DFT results

Formula, Symmetry, Case, Functional, Remark, Result, measured
ordered Cd0.25Zn0.75S0.75Se0.25, #160, (0001) in-plane biaxial strain of +2%, PBEsol, -, lattice parameter along the a axis 8.012 angstrom; unit-cell edge length c 9.434 angstrom; mass density 4.594 g/cc; mean NN distance 2.389 angstrom; shortest Cd–neighbor distance in the first coordination shell 2.529 angstrom; first-shell Cd bond distance (max.) 2.582 angstrom, -
L11 PtAg, R-3m, -, CHGNet 0.3.0 (machine-learned potential), -, volume per atom 16.5 Å^3/atom, -
BaRhAgAs2 (barium rhodium silver arsenide), #119, (001) in-plane biaxial strain of -3%, PBE, -, "DOS near EF (about ±0.2 eV) 0.839 states/eV per atom; energy relative to the unstrained structure 7.988 meV atom⁻¹; average in-plane normal stress (+ tensile, − compressive) -1.918 GPa", -
Ga4Al4N7As, #6, -, PET-OMat-S (machine-learned potential), -, frequency of the lowest Γ-point optical mode (negative values denote imaginary frequencies) 86.46 cm⁻¹, -
CrI2 (chromium iodide), #4, -, PBE+D3(BJ), doubtful: the gap is so narrow that the bands may be inverted, harmonic mean of the directional hole effective masses 1.924 m_e, -
VNbO4 (vanadium niobium oxide), #119, ferromagnetic configuration, PBE, doubtful: it includes the strain energy of another functional's geometry, heat of formation -2.46 eV/atom, -
ordered W0.5Mo0.5S2, #187, "under biaxial strain of +3% in the (0001) plane, other dimensions fixed", GFN1-xTB (tight binding), doubtful: it relaxed to a cell whose proportions differ from the given one's by over 8%, "calculated direct gap Eg,dir 0.796 eV", "unstrained W0.5Mo0.5S2 (alloy, P63/mmc): smallest direct gap = 1.92 eV (80 K, reflectance)"
zinc-blende CdTe, #216, -4.5% [111] uniaxial strain, HSE06@PBE, -, "calculated direct gap Eg,dir 1.096 eV", unstrained CdTe (F-43m): band gap = 1.45 eV (298 K)
SrLi4CTe, #160, -, PBE, -, mass density 3.334 g/cc; mean NN distance 2.442 angstrom; lattice parameter along the a axis 4.255 angstrom; unit-cell edge length c 24.30 angstrom; mean radius of the first coordination shell around the lithium site 2.800 angstrom, -
ordered Mg0.5Zn0.5O, #115, under 5 GPa, GW (G0W0 from PBEsol), -, "calculated direct gap Eg,dir 3.953 eV", "Mg0.5Zn0.5O (alloy, P63mc): band gap = 4.5 eV (film)"
ordered Si3.5Ge0.5C3, #160, under 2 GPa, r²SCAN+rVV10, -, calculated band gap 0.00 eV, -
GaBPAs, P3m1, -2.4% biaxial strain in the (0001) plane, WC, -, calculated band gap 0.00 eV, -
Nb3V3SnGe, Pmm2, -, TPSS, doubtful: it includes the strain energy of another functional's geometry, heat of formation -0.18 eV/atom, -
TlAlH4 (thallium aluminum hydride), #140, (001) in-plane biaxial strain of +1.5%, CHGNet 0.3.0 (machine-learned potential), -, "energy relative to the unstrained structure 0.763 meV atom⁻¹; average in-plane normal stress (+ tensile, − compressive) 0.617 GPa", -
ZrGe5N8, R-3m, -, r2SCAN, -, "calculated direct gap Eg,dir 1.252 eV", -
rock-salt HfC, -, -, PBEsol, without LO-TO splitting, maximum zone-center phonon frequency (no LO-TO splitting) 450 cm⁻¹, -
ordered Hf1.5Ti0.5AlC, #164, (0001) in-plane biaxial strain of +1.5%, PBEsol, -, "DOS near EF (about ±0.4 eV) 0.337 states/eV per atom; energy relative to the unstrained structure 7.218 meV atom⁻¹; average in-plane normal stress (+ tensile, − compressive) 4.853 GPa", -
Ga4N3P, #44, -, PBE+D3(BJ), -, "calculated direct gap Eg,dir 0.302 eV", -
KSbS2, #166, -, PBE, -, B0 40 GPa, -
ordered In0.2Ga0.8As, #119, (110) in-plane biaxial strain of -3%, PBEsol, -, volume per atom 23.0 Å^3/atom, -
CuO2 (copper oxide), #227, under 4 GPa, PBE, -, magnetization M 0.33 Bohr magnetons per atom, -
InGaTe2, P-6m2, -, PBEsol+D3, doubtful: it includes the strain energy of another functional's geometry, heat of formation -0.28 eV/atom, -
NaSr2SiI, #99, -, PET-MAD-S 1.6 (machine-learned potential), without LO-TO splitting, maximum zone-center phonon frequency (no LO-TO splitting) 279 cm⁻¹, -
GeSi2O6, #5, (001) in-plane biaxial strain of +1%, PBEsol, -, volume per atom 13.3 Å^3/atom, -
Pb2BiTaO6 (lead bismuth tantalum oxide), #225, -, PW91, -, heat of formation -1.72 eV/atom, -
LuInGaAlO6, #8, +1.2% [010] uniaxial strain, PBE, -, lattice parameter along the a axis 12.04 angstrom; unit-cell parameter b 3.301 angstrom; unit-cell edge length c 6.060 angstrom; mass density 6.700 g/cc; mean NN distance 1.940 angstrom; shortest Lu–neighbor distance in the first coordination shell 2.206 angstrom, -
Sc3V3Tl2C2 (scandium vanadium thallium carbide), #115, (110) in-plane biaxial strain of -1%, PBE, -, lattice parameter along the a axis 4.338 angstrom; unit-cell edge length c 8.486 angstrom; mass density 7.493 g/cc; mean NN distance 2.294 angstrom; shortest Sc–neighbor distance in the first coordination shell 2.169 angstrom; first-shell Sc bond distance (max.) 2.225 angstrom, -
ordered SnS0.75Se0.75Te0.5, #156, -, PBE+D3(BJ), -, mass density 5.983 g/cc; mean NN distance 2.770 angstrom; lattice parameter along the a axis 3.724 angstrom; unit-cell edge length c 24.57 angstrom; average distance from the Sn site to its 6 nearest neighbors 2.850 angstrom, -
Li5AgTe3 (lithium silver telluride), #189, -, r2SCAN, -, volume per atom 25.7 Å^3/atom, -
intermetallic ZrAg, #129, fixed TiAg cell, MACE-MPA-0 (machine-learned potential), without LO-TO splitting, maximum zone-center phonon frequency (no LO-TO splitting) 257 cm⁻¹, -
SnMoO4 (tin molybdenum oxide), #65, (001) in-plane biaxial strain of +1.5%, PBE, -, volume per atom 12.5 Å^3/atom, -
Ta3Ge5 (tantalum germanide), #123, -, r2SCAN, -, DOS near EF (about ±0.2 eV) 0.714 states/eV per atom, -